formula & symmetry & case & measured & theory & remark & result \\
\hline
zinc-blende AlP & F-43m & +0.75% biaxial strain in the (001) plane & unstrained AlP (zincblende, F-43m): smallest direct gap = 3.62 eV (300 K, excitonic gap, photoluminescence) & DFT-HSE06 & - & calculated Eg^dir 3.922 eV \\
PbZrO3 & Amm2 & +2% uniaxial strain along [010] & unstrained PbZrO3 (Amm2): volume = 14.36 Å³/atom (diffraction) & DFT-r2SCAN & - & atomic volume 14.8 Å3/atom \\
open-framework Si (Si24) & - & - & Si (Fd-3m): volume = 20.02 Å³/atom (diffraction) & spline MEAM (force field) & - & atomic volume 21.0 Å3/atom \\
ordered W0.5Mo0.5 & Ama2 & -1.2% uniaxial strain along [010] & - & DFT-PBE & - & energy relative to the unstrained structure 2.026 meV/atom; applied uniaxial stress (σ > 0 for tension) -3.226 GPa \\
AgAu2Sn & Pmm2 & +3.6% uniaxial strain along [010] & - & WC & - & DOS near EF (about ±0.2 eV) 0.294 states/eV per atom \\
Mg2SnO3 & Immm & - & - & SevenNet-l3i5 (machine-learned potential) & - & atomic volume 12.0 Å3/atom \\
Cs2HgTe2 & Pbam & - & - & DFT-r2SCAN & doubtful: it includes the strain energy of another functional's geometry & formation energy per atom -0.94 eV per atom \\
BaCd2Sb2 & P-3m1 & - & - & vdW-DF & - & elastic stiffness c33 53.25 GPa; elastic stiffness c44 11.76 GPa; Poisson's ratio from the Hill-averaged bulk and shear moduli 0.298; polycrystalline longitudinal sound velocity 3.067 km s⁻¹; vt (polycrystal) 1.645 km s⁻¹; Debye temperature from elastic constants 166.4 K \\
Mn3Fe8Co & R32 & -2.25% uniaxial strain along [1-100], other dimensions held & - & DFT-PBEsol & - & DOS near EF (about ±0.4 eV) 1.244 states/eV per atom; energy relative to the unstrained structure 9.566 meV/atom; applied uniaxial stress (σ > 0 for tension) -14.06 GPa \\
Zr3N2O3 & Cmcm & -0.5% uniaxial strain along [001] & - & DFT-PBE & - & calculated Eg^dir 2.989 eV \\
Sn2Si2Ge3C & Fmm2 & - & - & rev-vdW-DF2 & doubtful: it includes the strain energy of another functional's geometry & formation energy per atom 0.25 eV per atom \\
ordered Zr0.5Ti0.5N & P4/mmm & - & - & PET-MAD-S 1.6 (machine-learned potential) & without LO-TO splitting & highest-frequency Γ mode without LO–TO splitting 539 cm⁻¹ \\
B1 LiCl & - & - & shear modulus = 19.23 GPa (rock salt, 295 K, Hill average of measured single-crystal constants, ultrasonic pulse), Young's modulus = 47.97 GPa (NaCl structure, polycrystal, 298 K, Voigt-Reuss-Hill average of single-crystal constants, from single-crystal elastic constants), C11 = 49.27 GPa (B1, single crystal, 298 K, adiabatic), C12 = 22.8 GPa (rock-salt, single crystal, 298 K), C44 = 24.6 GPa (rock-salt, single crystal, 298 K) & revPBE & - & Voigt–Reuss–Hill shear modulus 17.35 GPa; isotropic Young's modulus in the Voigt–Reuss–Hill (VRH) scheme 43.09 GPa; elastic stiffness c11 42.47 GPa; elastic stiffness c12 20.42 GPa; elastic stiffness c44 23.52 GPa \\
CaSnO3 & R-3 & - & - & DFT-PBEsol & - & electron effective mass 0.37 m_e \\
BCT-ZnO & - & - & ZnO (wurtzite, P63mc): bulk modulus = 139.4 GPa & DFT (LDA) & - & bulk modulus 153 GPa \\
PbSnF2Br2 & P4mm & - & - & PET-MAD-S 1.6 (machine-learned potential) & - & formation energy per atom -1.80 eV per atom \\
Cu2InGaO4 & P-3m1 & - & - & SevenNet-l3i5 (machine-learned potential) & without LO-TO splitting & highest-frequency Γ mode without LO–TO splitting 692 cm⁻¹ \\
W2VN3 & C2/m & - & - & DFT-PBEsol & - & DOS near EF (about ±0.4 eV) 0.625 states/eV per atom \\
W3MoS4Se4 & Pm & -0.75% uniaxial strain along [010] & - & DFT-PBE & doubtful & electron effective mass 0.61 m_e \\
ordered Ge0.25Si0.75O2 & C2 & -1.6% uniaxial strain along [010] & - & TPSS & - & calculated Eg^dir 5.196 eV \\
Y6ScAlN8 & C2/m & - & - & PET-MAD-S 1.6+D3(BJ) (machine-learned potential) & without LO-TO splitting & highest-frequency Γ mode without LO–TO splitting 615 cm⁻¹ \\
NiPS3 & C2/m & - & optical gap = 1.8 eV (roughly, the onset of absorption above weak d–d peaks, between 10 and 400 K, by spectroscopic ellipsometry, on a single crystal) & SCAN & - & calculated bandgap 1.60 eV \\
Ga4NPAs2 & Pmm2 & - & - & PBE+D3(BJ) & doubtful & DOS near EF (about ±0.2 eV) 0.196 states/eV per atom \\
La2ScTaO7 & Cmmm & on the lattice of La2LuTaO7 & - & DFT-HSE06 & - & calculated Eg^dir 4.241 eV \\